DFT results

[PBE+D3(BJ)] rock-salt ZnO (Fm-3m), +0.8% biaxial strain in the (001) plane: effective mass of electrons = 0.17 m₀; vs experiment: unstrained ZnO (phase not stated): electron mass 0.24 m_e (single crystal, bare mass, magnetic field perpendicular to c, cyclotron resonance)
[GGA-PBE] monoclinic GeSiN2O (Cc, No. 9), +0.5% (100) biaxial strain: distance from O to its farthest first-shell neighbor = 1.780 Å, strain perpendicular to the (100) plane = -0.199 %
[AM05] SnTaSe4, two-dimensional structure, ε_biax = +2% in plane: DOS near EF (about ±0.2 eV) = 0.451 states/eV per atom, ΔE vs. the undeformed cell = 7.474 meV per atom, mean in-plane stress (σxx + σyy)/2 (negative in compression) = 1.291 N/m
[GGA-PBEsol] rhombohedral ordered In0.5Ga1.5O3 (R3, No. 146), -1.6% (0001) biaxial strain: ΔE vs. the undeformed cell = 7.580 meV per atom, average in-plane normal stress (+ tensile, − compressive) = -7.007 GPa
[GGA-PBE] tetragonal TaO2F (P42/mmc, No. 131), pressurized to 6 GPa (remark: doubtful): hole effective mass (harmonic mean over directions) = 2.198 m₀
[r²SCAN] CsRbSiBrI5 (Imm2), +2.4% biaxial strain in the (001) plane: ΔE vs. the undeformed cell = 1.802 meV per atom, average in-plane normal stress (+ tensile, − compressive) = 0.287 GPa
[GGA-PBEsol] HfNiGe2Si2 (C2): volumetric mass density = 8.002 g/cc, mean nearest-neighbour distance = 2.633 Å, unit cell dimension a = 4.955 Å, lattice parameter b = 8.182 Å, c-axis lattice parameter = 5.119 Å, β angle of the conventional unit cell = 118.7 degrees
[GGA-PBE] rhombohedral ordered Ga0.5Al0.5P (R3m, No. 160), R3m-ordered, unlike-pair fraction 38%: average volume per atom = 20.9 A^3/atom
[GGA-PBE] orthorhombic TaPb2ScO6 (Amm2, No. 38): E_f = -2.34 eV atom⁻¹
[GGA-PBEsol] FeAs (Fm-3m) (remark: not the ground state): E_f = 0.20 eV atom⁻¹; vs experiment: FeAs (westerveldite, Pnma): formation enthalpy -43.51 kJ/mol, or -0.2255 eV/atom (298.15 K)
[DFT-LDA] SnTiS2Se2, two-dimensional structure: E_f = -0.73 eV atom⁻¹
[PBE0@PBE] CuAu-ordered GaAs0.5P0.5, -4.5% biaxial strain in (001), no Poisson relaxation: computed band gap Eg = 2.07 eV; vs experiment: unstrained GaAs0.5P0.5 (alloy, F-43m): band gap 2.0 eV (300 K)
[HSE03] orthorhombic AlCuSSe (Pmm2, No. 25): computed band gap Eg = 2.04 eV
[PBE+D3(BJ)] NaSr2O6Br (Fm-3m): computed min. direct gap = 1.111 eV
[GGA-PBEsol] orthorhombic AlGaInP3 (Pmm2, No. 25): effective mass of electrons = 0.25 m₀
[rev-vdW-DF2] trigonal ordered W0.5Mo0.5Se0.5S0.5Te (P3m1, No. 156), uniaxially strained by -0.8% along [11-20]: average volume per atom = 21.9 A^3/atom
[GGA-PBE] MgO: Poisson's ratio (Voigt–Reuss–Hill average) = 0.178, longitudinal wave speed cL in a polycrystal = 9.432 km/s, polycrystalline shear wave velocity = 5.905 km/s, ΘD (elastic) = 904.0 K; vs experiment: Poisson's ratio 0.18 (298 K), longitudinal speed of sound 9.32 km/s (293 K), transverse speed of sound 5.968 km/s (polycrystal, 99.95% dense, 295 K, ultrasonic interferometry), Debye temperature 946 K (limit as T approaches 0 K)
[MACE-MPA-0 (machine-learned potential)] trigonal NiMgO2 (P3m1, No. 156): average volume per atom = 9.7 A^3/atom
[SevenNet-l3i5 (machine-learned potential)] L12 Pt3Mn (Pm-3m, No. 221): minimum optical phonon frequency ω_min at the Γ point (imaginary modes negative) = 109.2 1/cm
[PET-OMat-S (machine-learned potential)] rhombohedral PbAg2Ba (R-3m, No. 166), ε = -3% along [0001], all other strain components zero: ΔE vs. the undeformed cell = 2.288 meV per atom, applied uniaxial stress (σ > 0 for tension) = -0.806 GPa
[r²SCAN] hexagonal AlSc2P3 (P-6m2, No. 187), pressurized to 10 GPa: average volume per atom = 16.8 A^3/atom
[GGA-PBEsol] tetragonal InSb (P4/mmm, No. 123): average volume per atom = 28.1 A^3/atom; vs experiment: InSb (F-43m): volume 33.98 Å³/atom (diffraction)
[HSE] LaScO3 (P3m1), at 8 GPa: computed min. direct gap = 5.579 eV; vs experiment: LaScO3 (Pnma) at ambient pressure: band gap 6.0 eV (onset of optical conductivity)
[PBE+D4] trigonal HgTe (P3221, No. 154): hole effective mass (harmonic mean over directions) = 0.793 m₀; vs experiment: HgTe (zincblende, F-43m): hole mass 0.4 m_e